Calculated properties

| crystal | space group | system | measured | method | remark | result |
|---|---|---|---|---|---|---|
| Nb2W5 | R-3m | - | - | AM05 | - | density of states within about 0.2 eV of the Fermi energy 0.411 states/eV per atom |
| Ce2Cl5N2 | Cmmm | P = 1 GPa | - | HSE06 | doubtful | density of states within about 0.2 eV of the Fermi energy 0.696 states/eV per atom |
| Ru2Nb2C3 (ruthenium niobium carbide) | C2/m | with the lattice vectors of Cr2Nb2C3 | - | PBEsol | - | density of states within about 0.2 eV of the Fermi energy 0.510 states/eV per atom |
| W-Mo-Ru-Ni compound WMoRuNi | Pmm2 | -1.6% uniaxial strain parallel to [010] | - | PBEsol | - | density of states within about 0.2 eV of the Fermi energy 0.934 states/eV per atom; average Fermi velocity 3.411 10⁵ m/s; energy relative to the unstrained structure 4.180 meV atom⁻¹; uniaxial stress (+ tensile, − compressive) -6.100 GPa |
| Cu3Au-type Ni3Sn | - | (001) biaxial strain, ε = +1% | - | WC | doubtful: the average over energy may be far from the value at the Fermi level itself, and can even change the other way | density of states within about 0.2 eV of the Fermi energy 0.695 states/eV per atom |
| Zn-Fe-Ir compound ZnFeIr2 | Fm-3m | - | - | LDA | - | density of states within about 0.2 eV of the Fermi energy 0.654 states/eV per atom; average Fermi velocity 3.529 10⁵ m/s; electron spin polarization in an energy window around E_F 49.55 %; largest local magnetic moment (spin contribution) 2.958 Bohr magnetons |
| LaMg2Si2 (lanthanum magnesium silicide) | P-3m1 | - | - | MS2 | - | density of states within about 0.2 eV of the Fermi energy 0.576 states/eV per atom |
| Y-Co-Zn compound YCo2Zn | Pmma | - | - | PBEsol+SOC | - | density of states within about 0.2 eV of the Fermi energy 1.172 states/eV per atom; largest local magnetic moment (spin contribution) 1.472 Bohr magnetons; largest orbital moment magnitude on any atom 0.105 Bohr magnetons |
| Pb | Pm-3n | - | - | HSE06 | doubtful: the k-mesh, or the interpolation on it, may be too coarse | density of states within about 0.2 eV of the Fermi energy 0.551 states/eV per atom |
| C3NV2Zr2 | R-3m | with the lattice vectors of Ti2V2C3N | - | r2SCAN+SOC | - | density of states within about 0.2 eV of the Fermi energy 0.365 states/eV per atom |
| L12 Fe3Ga | Pm-3m | - | Fe3Ga (Fm-3m): ordered moment 2.5 μB (for Fe) | LDA | - | density of states within about 0.2 eV of the Fermi energy 0.652 states/eV per atom; average Fermi velocity 2.475 10⁵ m/s; electron spin polarization in an energy window around E_F -0.46 %; largest local magnetic moment (spin contribution) 2.287 Bohr magnetons |
| YbPt | Pm-3m | +2.4% biaxial strain in the (111) plane, other dimensions held | - | AM05 | doubtful: the average over energy may be far from the value at the Fermi level itself, and can even change the other way | density of states within about 0.2 eV of the Fermi energy 10.54 states/eV per atom |
| Cu3SbTe4 | P-43m | - | - | SCAN | - | density of states within about 0.2 eV of the Fermi energy 0.379 states/eV per atom |
| CdGeMg2S4 | Cm | (001) biaxial strain, ε = +1% | - | vdW-DF-C09 | - | density of states within about 0.2 eV of the Fermi energy 0.016 states/eV per atom |
| ZrTe2 | P63mc | +1.2% uniaxial strain along [11-20] | - | LDA | - | density of states within about 0.2 eV of the Fermi energy 0.340 states/eV per atom |
| Tl3GaAlSb5 (thallium gallium aluminum antimonide) | Imm2 | (010) biaxial strain, ε = +1.6% | - | BLYP | - | density of states within about 0.2 eV of the Fermi energy 0.079 states/eV per atom |
| AlAgF6 (aluminum silver fluoride) | R-3 | -3% uniaxial strain parallel to [0001] | - | HLE17 | doubtful: the average over energy may be far from the value at the Fermi level itself, and can even change the other way | density of states within about 0.2 eV of the Fermi energy 1.350 states/eV per atom |
| Nb-Ru-Mo compound Nb3Ru2Mo2 | R-3m | - | - | optB88-vdW | - | density of states within about 0.2 eV of the Fermi energy 0.951 states/eV per atom |
| Ir-Ni compound Ir7Ni | Fm-3m | - | - | LDA | - | density of states within about 0.2 eV of the Fermi energy 1.356 states/eV per atom; electron spin polarization in an energy window around E_F 3.12 % |
| rock-salt GaTe | - | - | - | WC | - | density of states within about 0.2 eV of the Fermi energy 0.407 states/eV per atom; average Fermi velocity 11.26 10⁵ m/s |
| Zr-Mn-Ga compound Zr2Mn3Ga | R-3m | P = 5 GPa | - | r2SCAN | - | density of states within about 0.2 eV of the Fermi energy 0.808 states/eV per atom |
| Mo-Pt compound MoPt7 | I4/mmm | - | - | r2SCAN | - | density of states within about 0.2 eV of the Fermi energy 1.152 states/eV per atom |
| Ag2CuIn2 | C2/m | -1.5% biaxial strain in the (010) plane | - | OFR2 | - | density of states within about 0.2 eV of the Fermi energy 0.282 states/eV per atom |
| AlMo3PtTiW2 | Pm | - | - | LDA | - | density of states within about 0.2 eV of the Fermi energy 1.034 states/eV per atom |